Computed values

According to AM05, ZnRh3 in P-6m2 has a volume of 13.4 Å³/atom.
At the r2SCAN meta-GGA level, BaZnOS (barium zinc oxysulfide) in P6₃mc shows a volume of 21.5 Å³/atom. Measurements on BaZnOS (Cmcm) find a volume of 19.47 Å³/atom (240 K, diffraction).
According to GGA-PBEsol, Rb2MgGeTe4 in I-42m (+1.6% biaxial strain in the (100) plane) has a volume of 34.7 Å³/atom.
At the SCAN level, BeZnSeTe in Pmm2 (under uniaxial strain of +1.2% in the [001] direction) shows a volume of 22.4 Å³/atom.
According to CHGNet 0.3.0 (machine-learned potential), Ba₂GaNbO₆ in Fm3̄m (biaxial ε∥ = -1.5%, (111) plane) has a volume of 13.4 Å³/atom.
According to DFT-LDA, SiN₂ in Pa3̄ (under uniaxial strain of +2% in the [111] direction) has a volume of 7.3 Å³/atom.
At the r²SCAN+D3(BJ) level, LiMgBi in P6₃mc shows a volume of 25.0 Å³/atom.
At the MACE-MPA-0 (machine-learned potential) level, AgCu₂Al in I4/mmm shows a volume of 14.0 Å³/atom.
According to SG4, ZnSbAs₂ in Cm has a volume of 21.4 Å³/atom.
At the PET-OMat-S (machine-learned potential) level, Y2In3Ga3P8 in P3m1 shows a volume of 25.4 Å³/atom.
At the HISS level, WPtRh in P4/nmm shows a volume of 14.7 Å³/atom.
According to HSE06 hybrid DFT, YRu₂GeSi in I4mm (biaxial ε∥ = +3%, (001) plane) has a volume of 17.5 Å³/atom.
At the TM level, ordered Si₀.₅Ge₀.₅ in I2₁3 (remark: doubtful: the cell isn't fully relaxed) shows a volume of 18.9 Å³/atom.
At the GGA-PBEsol level, LiNaGa₂S₄ in I4̄ (remark: doubtful: two programs disagree under PBEsol) shows a volume of 21.4 Å³/atom.
At the GFN1-xTB (tight binding) level, Al₃PAs₂ in I4̄m2 (biaxial ε∥ = +0.8%, (110) plane) shows a volume of 21.7 Å³/atom.
According to SevenNet-0+D3(BJ) (machine-learned potential), CaIn₂S₄ (calcium indium sulfide) in Fd3̄m has a volume of 24.7 Å³/atom. As measured, it has a volume of 22.33 Å³/atom (diffraction).
According to r2SCAN meta-GGA, MgPd2Ga in Fm-3m has a volume of 14.9 Å³/atom.
According to TM, KTaF₆ (potassium hexafluorotantalate(V)) in R3̄ has a volume of 23.2 Å³/atom.
According to GGA-PBEsol, CaCdF4 in P4/mmm (1 + 1 superlattice) has a volume of 13.2 Å³/atom.
At the PET-MAD-S 1.6 (machine-learned potential) level, KTlLi₄Nb₂S₈ in Pm shows a volume of 27.4 Å³/atom.
According to r2SCAN meta-GGA, CaCdZn₂S₄ in Amm2 (under uniaxial strain of +1.5% in the [100] direction) has a volume of 23.7 Å³/atom.
According to r2SCAN meta-GGA, Na₂GaAlO₄ in I4̄ has a volume of 12.5 Å³/atom.
According to MACE-MPA-0 (machine-learned potential), Ti2VB6 in P6/mmm has a volume of 8.3 Å³/atom.
At the HSE06 hybrid DFT level, Ti₃Ir₂CoAl₃ in P6̄2m shows a volume of 14.6 Å³/atom.